First-principles data

Within PW91, BaCaF2Cl2 [P4mm] is found to have a hole mass (harmonic mean over directions) of 1.439 m_e.
Within SevenNet-0 (machine-learned potential), half-Heusler ScPtSb [F-43m] is found to have a formation energy of -1.19 eV/atom.
Ge6S5Se [P-3m1] was studied in DFT (PBE), where its formation energy equals -0.22 eV/atom.
Within DFT-LDA, Ti2InN MAX phase (+1.5% uniaxial strain parallel to [0001]) is found to have a lattice constant a of 3.013 Å, a lattice constant c of 13.94 Å, a density of 6.801 g/cm³, a mean distance to the nearest neighbour of 2.283 Å, a shortest distance from N to its first shell of neighbours of 2.062 Å and a longest distance from N to its first shell of neighbours of 2.062 Å. Experimentally, unstrained Ti2InN (P63/mmc) has a = 3.077, c = 14.021 Å (powder, X-ray diffraction) and a density of 6.54 g/cm³ (theoretical density from lattice parameters).
MnCoPd3Ni3 [P-4m2] was studied in DFT (PBEsol) (remark: not the ground state), where its net magnetic moment equals 0.04 μB/atom.
Within DFT (PBEsol), intermetallic MnFe [P4/mmm] (+1.6% uniaxial strain parallel to [001]) (remark: doubtful) is found to have a lowest optical phonon at the zone centre (negative if imaginary) of 159.2 cm⁻¹.
CdZnSSe [R3m] (+0.5% (0001) biaxial strain) was studied in PET-OMat-S (machine-learned potential) (remark: without LO-TO splitting), where its highest zone-center phonon frequency equals 259 cm-1.
PbGe3Si2N8 [Pm] (-1.2% uniaxial strain parallel to [010]) was studied in PBE0@PBE, where its computed smallest direct gap equals 3.110 eV.